YPd2Si2 (I4/mmm): calculated and measured properties

Band gap
- calculated, MS-PBEl: 0.00 eV
- calculated, BLYP: 0.00 eV
- calculated, r²SCAN+SOC: 0.00 eV
- calculated, vdW-DF2: 0.00 eV
- calculated, DFT (PBE): 0.00 eV
- calculated, r²SCAN+rVV10: 0.00 eV
- calculated, DFT-LDA: 0.00 eV
- calculated, PBEsol+SOC: 0.00 eV
- calculated, WC: 0.00 eV
- calculated, vdW-DF-cx: 0.00 eV
- calculated, r2SCAN meta-GGA: 0.00 eV
- calculated, HSE06 hybrid DFT: 0.00 eV
- calculated, DFT (PBEsol): 0.00 eV
- calculated, revPBE: 0.00 eV
- expt.: 0 eV (a metal, no gap)